First-principles data

When In3Ga2N4As [R3m] is calculated with PBE, the volume is 16.6 Å³/atom. We ran PBEsol on InAl2N3 (indium aluminum nitride) [P63mc] and found that its volume is 12.1 Å³/atom. We ran PBE on NiCu2 [C2/m] and found that its volume is 11.5 Å³/atom. We ran MACE-MPA-0 (machine-learned potential) on HgZnTe2 [P-4m2] and found that its volume is 33.3 Å³/atom. When ordered Si0.5Ge0.5 [R3m] is calculated with PBEsol, the volume is 21.2 Å³/atom. We ran PBE on β-SiC (+3% biaxial strain in the (111) plane) and found that its volume is 11.1 Å³/atom. In the lab, unstrained SiC (F-43m) shows a volume of 10.35 Å³/atom (diffraction). We ran PBEsol on InGaO3 (indium gallium oxide) [R3c] (+1.5% uniaxial strain along [0001]) and found that its volume is 11.1 Å³/atom. In the lab, unstrained InGaO3 (P63/mmc) shows a volume of 11.42 Å³/atom (diffraction). When CoF3 (cobalt fluoride) [Pm-3m] is calculated with MACE-MPA-0 (machine-learned potential), the volume is 14.5 Å³/atom. As measured, CoF3 (R-3c) has a volume of 12.09 Å³/atom (diffraction). We ran r²SCAN on Ba2LaCu2NbO8 [P4/mmm] and found that its volume is 13.6 Å³/atom. When ThCr2Si2-type BaRh2As2 is calculated with LDA, the volume is 20.2 Å³/atom. When In3AlN4 [Pm] is calculated with PBEsol, the volume is 14.1 Å³/atom. We ran WC on SiSe2 [Pa-3] and found that its volume is 19.2 Å³/atom. Experimentally, SiSe2 (Ibam) has a volume of 28.25 Å³/atom (diffraction).